YAgMg [P-62m] by r2SCAN → unit cell dimension a 7.099 angstrom, c 4.832 angstrom, ρ_calc 5.221 g/cm3, average nearest-neighbour interatomic distance 2.922 angstrom, mean bond length at the Ag site for 6-fold coordination 2.877 angstrom [observed: a = 7.661, c = 4.138 Å]